Computed values

CrGeS3 [R-3] by GGA-PBE => mean atomic volume 22 Å^3/atom
AgK3Te2 [#167] by r²SCAN => formation energy from the elements -1.0 eV per atom
Mo3CrNaN5 [#160] by r²SCAN => net spin moment 0.0 μ_B/atom
EuHgGeSe4 [Ama2] by r2SCAN+rVV10 => largest local moment 6.84 Bohr magnetons, J_s 0.00 T, E(lowest non-FM order) − E(FM) -3 meV per magnetic atom
CaW7Ir2 [P4/mmm] by GGA-PBE => net spin moment 0.0 μ_B/atom
FeNb4Si [#124] by r²SCAN => largest local moment 1.86 Bohr magnetons, J_s 0.00 T, magnitude of the spin polarisation P at the Fermi energy 0.0 %, E(lowest non-FM order) − E(FM) -19 meV per magnetic atom
YCsF4 [#69] by r²SCAN => volumetric mass density 4.49 g/cm3, ΔE vs. competing phases 38 meV atom⁻¹, cohesive energy per atom 5.34 eV per atom
AlCs2H3 [#186] by r²SCAN => electronic contribution to the dielectric constant from r2SCAN 4.33
ordered BeSe0.5S0.5 [#115] by r²SCAN => net spin moment 0.0 μ_B/atom
LiZnNiF6 [Pc] by r2SCAN+U => formation energy from the elements -2.4 eV per atom
MoBaKF6 [#63] by GGA-PBE => formation energy from the elements -2.9 eV per atom
Li3BN2 [#12] by r2SCAN+rVV10 => mean atomic volume 9 Å^3/atom; vs lab value: Li3BN2 (P42/mnm): volume 9.45 Å³/atom (diffraction)
TlCoCl4 [P1] by r2SCAN+U => formation energy from the elements -0.9 eV per atom
MnKRb4S4 [#15] by GGA-PBE => formation energy from the elements -1.0 eV per atom
ScFeNiO4 [#74] by GGA-PBE => net spin moment 0.4 μ_B/atom
Ru8WMg [#38] by r²SCAN => formation energy from the elements 0.1 eV per atom
cotunnite-type PbBr2 by optB86b-vdW => mean atomic volume 30 Å^3/atom; vs lab value: volume 30.32 Å³/atom (diffraction)
SrTiF6 [Fm-3m] by a learned potential => ΔE (lowest other structure found in a search minus this crystal, both relaxed by MLIP only) -18 meV atom⁻¹
FeCaCsTe3 [#63] by r2SCAN+rVV10 => largest local moment 3.51 Bohr magnetons, J_s 0.00 T, E(lowest non-FM order) − E(FM) -183 meV per magnetic atom
scheelite-type CrTbO4, double counting: following, kelvin: 600 by PBEsol+DMFT at 600 K (remark: 4f levels left out) => minimum of the magnetic-ion character at the VBM and at the CBM (DMFT, 0 if gapless or if the gap is set by a wide band) 0.0 %
Ti3N3Br2Cl [#25] by r2SCAN+D3 => volumetric mass density 3.98 g/cm3, ΔE vs. competing phases 2 meV atom⁻¹
ZnBa2Cl6 [#14] by r2SCAN+rVV10 => volumetric mass density 3.78 g/cm3, ΔE vs. competing phases 14 meV atom⁻¹, cohesive energy per atom 4.04 eV per atom
Ca2CrCl6 [P-1] by r2SCAN+rVV10 => mean atomic volume 24 Å^3/atom
WMoO6 [R3m] by HSE => mean atomic volume 14 Å^3/atom